DFT (r2SCAN) predicts that Ca2SrLi6O6 (No. 148) has a volume per atom of 11 A^3/atom.
DFT (r2SCAN) gives RuOsIrBe (P4mm) a volume per atom of 12 A^3/atom.
r2SCAN+rVV10 gives BiBaI (No. 129) a volume per atom of 39 A^3/atom.
vdW-DF-cx predicts that Li4Pt3AuH4 (P4/mmm) has a volume per atom of 10 A^3/atom.
HSE06+D3 predicts that CdSb2Po2Br4 (No. 156) has a volume per atom of 31 A^3/atom.
r2SCAN+rVV10 gives Zr2Ba3Se3S4 (No. 139) a volume per atom of 28 A^3/atom.
r2SCAN+rVV10 gives In13N3 (No. 160) a volume per atom of 22 A^3/atom.
DFT (r2SCAN) gives frankdicksonite (barium difluoride) a volume per atom of 20 A^3/atom. As measured, it has a volume of 19.86 Å³/atom (diffraction).
r2SCAN+rVV10 predicts that AuRb2BrF8 (No. 71) has a volume per atom of 16 A^3/atom.
DFT (r2SCAN) gives Li3CN5 (No. 67) a volume per atom of 13 A^3/atom.
r2SCAN+rVV10 gives AlAuS2 (No. 166) a volume per atom of 19 A^3/atom.
DFT (r2SCAN) predicts that ReZr6Sb2 (No. 189) has a volume per atom of 22 A^3/atom.